Computed values

1. ZrFe4Si2 (space group Pnnm): r²SCAN cell volume per atom 13.4 Å^3/atom
2. AlOF (space group Pmmn): r²SCAN cell volume per atom 10.1 Å^3/atom
3. TiV3C4 (space group Pm-3m): r²SCAN cell volume per atom 9.2 Å^3/atom
4. Sc5GeTe4 (space group R-3m): r²SCAN+rVV10 cell volume per atom 24.4 Å^3/atom
5. AlB2-type ThSi2: r²SCAN cell volume per atom 20.4 Å^3/atom; vs expt.: volume = 20.38 Å³/atom (diffraction)